DFT results

* Na5InSe2S2 (P21), -0.5% uniaxial strain along [001]: PBE0@PBE calculated direct gap Eg,dir 3.375 eV
* wurtzite gallium mononitride: HSE06 calculated direct gap Eg,dir 3.038 eV; vs measured: band gap 3.39 eV (2H, direct)
* titanium orthosilicate (TiSiO₄) (F4̄3m), initial space group F4̄3m: GW (G₀W₀@LDA) calculated direct gap Eg,dir 7.509 eV
* GaIn₂P₂Sb (Imm2), lattice fixed to that of In₂GaAs₂Sb: r2SCAN calculated direct gap Eg,dir 0.262 eV
* ordered ZnSn₀.₅Ge₀.₅O₃ (R3): PBEsol calculated direct gap Eg,dir 1.140 eV
* beta-cristobalite silicon(IV) oxide (I4̄2d): GW (G₀W₀@PBE) calculated direct gap Eg,dir 8.764 eV; vs measured: SiO2 (P42/mnm): optical gap 8.75 eV (single crystal, 290 K, optical absorption threshold)
* Pb2TiSnO6 (Fm-3m): HSEsol (remark: doubtful: the step to a band edge, which was taken from another method's bands, may not hold here) calculated direct gap Eg,dir 4.122 eV
* ordered Mg₀.₅Zn₀.₅O (P3m1): r2SCAN calculated direct gap Eg,dir 2.308 eV; vs measured: Mg0.5Zn0.5O (alloy, P63mc): band gap 4.5 eV (film)
* ordered Sn₀.₇₅Si₀.₂₅O₂ (P2/m), pressure: 20 GPa: HSE06@PBE calculated direct gap Eg,dir 4.376 eV
* BiZrBaNaO₆ (F4̄3m): HSE03 calculated direct gap Eg,dir 2.805 eV
* SnSi₆C₇ (R3m), under uniaxial strain of -1.5% in the [11̄00] direction: PBE+D3 calculated direct gap Eg,dir 2.298 eV
* lithium indate (LiInO₂) (P6₃/mmc): revPBE calculated direct gap Eg,dir 2.106 eV